revPBE predicts that L21 VRu₂Si has a unit cell dimension a of 5.956 Å.
r2SCAN+rVV10 predicts that γ-CuBr (F-43m) has a V/N of 22.2 Å³/atom. Measurements on it find a volume of 23.03 Å³/atom (diffraction).
PBEsol predicts that cubic TiSrO₃ (Pm3̄m, #221) has an E_form of -3.25 eV per atom. When it is measured, the formation enthalpy is -400.9 kcal/mol (298 K).
PBE+D3 gives chalcopyrite CuGaTe2 (I-42d) a V/N of 27.0 Å³/atom.
r2SCANh gives B1 AgCl (with r2SCAN cell and atomic positions) a calculated min. direct gap of 4.39 eV. As measured, it has a smallest direct gap of 5.15 eV.
r2SCAN+D3 predicts that NaFeO2 (Pna21) has a spin moment of iron of 3.52 Bohr magnetons. Experiment gives it an ordered moment of 4.2 μB (β, for Fe, 290 K).
PBEsol gives B2 GaRu a spin moment of ruthenium of 0.00 Bohr magnetons.
HSE06 gives 1T-FeI₂ a V/N of 36.3 Å³/atom.
r2SCAN0 gives PbSiO₃ (P2/c, #13) a V/N of 14.8 Å³/atom. As measured, it has a volume of 14.93 Å³/atom (diffraction).
BEEF-vdW, with its ensemble's spread predicts that rock-salt NaI has an E_form of -1.32 eV per atom. In the lab, it shows a formation enthalpy of -287.7 kJ/mol (compiled standard enthalpy).
r2SCAN-L predicts that GaBr₃ (P2₁/c, #14) has a V/N of 34.5 Å³/atom. As measured, it has a volume of 32.76 Å³/atom (diffraction).
r2SCANh predicts that Ga₂EuSe₄ (Fddd, #70) has a spin moment of europium of 6.95 Bohr magnetons.
AFQMC predicts that lakargiite (ZrCaO₃) (with r2SCAN cell and atomic positions) (remark: in a supercell of 20 atoms, carried to the infinite crystal by the RPA) has a V/N of 12.8 Å³/atom. When it is measured, the volume is 12.87 Å³/atom (diffraction).
r2SCANh predicts that hexagonal La₂O₂S has a calculated min. direct gap of 4.29 eV.
rVV10 gives C16 NiZr₂ an E_form of -0.33 eV per atom. Experimentally, it has a formation enthalpy of -93.5 kJ/mol (by direct synthesis calorimetry).
vdW-DF2 gives B2 NiTi (Pm3̄m, #221) a unit cell dimension a of 3.066 Å. Measurements on NiTi (Pm-3m) find a = 3.015 Å.
r²SCAN gives Ti5Ge3 (P63/mcm) a V/N of 16.1 Å³/atom. As measured, it has a volume of 16.06 Å³/atom (diffraction).
revPBE predicts that NbTbBa₂O₆ (I4/m, #87) (remark: of the electrons alone, at long wavelengths) has an index of refraction of 2.19 and a birefringence of 0.0173.
B3LYP predicts that GaTlTe₂ (I4/mcm, #140) has an E_form of -0.48 eV per atom.
PBEsol-1/2 gives ZrW2O8 (P213) (on the r2SCAN structure) a calculated band gap of 5.32 eV. As measured, it has a band gap of 4.0 eV (powder).
HSEsol gives L12 Pt₃Sc (Pm3̄m, #221) a V/N of 15.3 Å³/atom. Experiment gives Pt3Sc (Pm-3m) a volume of 15.45 Å³/atom (diffraction).
G0W0 and the Wannier-Mott model, for the lowest exciton, which may be dark or indirect gives HgIn2Se4 (I-4) (on the r2SCAN+rVV10 structure) (remark: with the binding by the Wannier–Mott model) a calculated optical bandgap of 1.62 eV. In the lab, it shows a band gap of 1.45 eV.
MS2 gives α-Ta₂SrO₆ a unit cell dimension a of 11.021 Å, a unit-cell parameter b of 7.630 Å and a length of lattice vector c of 5.618 Å. In the lab, it shows a = 11.013, b = 7.632, c = 5.621 Å (diffraction, on the paper's own axes).
LC-ωPBE predicts that ZnErCsSe₃ (Cmcm, #63) (structure from r2SCAN with the rVV10 vdW correction) (remark: 4f levels left out) has a calculated min. direct gap of 7.79 eV. When it is measured, the optical gap is 2.56 eV (for the face normal to the 10.9 Å axis, at an unstated temperature, by optical absorption, on a single crystal).